First-principles data

GGA-PBEsol run on AlSc2Ga3PN5 (P3), +1.5% biaxial strain in the (11-20) plane finished: mean electron mass = 0.72 m_e
SevenNet-0 (machine-learned potential) run on Hf2CSi (R-3m), -1% biaxial strain in the (0001) plane finished: volume = 16 Å³/atom
SCAN run on ZrGeSi2O8 (P3m1) finished: mean electron mass = 0.71 m_e
WC run on ordered Zr0.5Hf0.5O2 (P-4m2), +1% biaxial strain in the (001) plane finished: calculated smallest direct gap = 4.135 eV
PET-OMAD-S (machine-learned potential) run on TaBiBa2O6 (Pmm2), +4.5% biaxial strain in the (001) plane (remark: doubtful: it relaxed to a cell whose proportions differ from the given one's by over 8%) finished: volume = 16 Å³/atom
CHGNet 0.3.0+D3(BJ) (machine-learned potential) run on quartz (silica) (P3221), +3% uniaxial strain along [1-100], other dimensions held (remark: without LO-TO splitting) finished: top optical phonon = 1095 cm-1; vs experiment: unstrained SiO2 (P3221): highest zone-centre phonon = 1157 cm⁻¹ (1.5 K, infrared reflectivity fit)
LAK run on rock-salt YN (Fm-3m) finished: bulk modulus = 167 GPa
GGA-PBE run on Sn7Si5 (P3m1) finished: density of states within about 0.4 eV of the Fermi level = 0.188 states/eV per atom
r2SCAN0 run on tungsten trisulfide (P21/c) finished: calculated band gap = 2.3 eV
MACE-MPA-0 (machine-learned potential) run on CrZnTe2 (R-3m) (remark: not the ground state) finished: energy of formation = -0.1 eV/atom
PBE+D3(BJ) run on Ga2Al2PAs3 (Cm) finished: calculated smallest direct gap = 1.099 eV
GGA-PBE run on B2 PdMg finished: bulk modulus = 94 GPa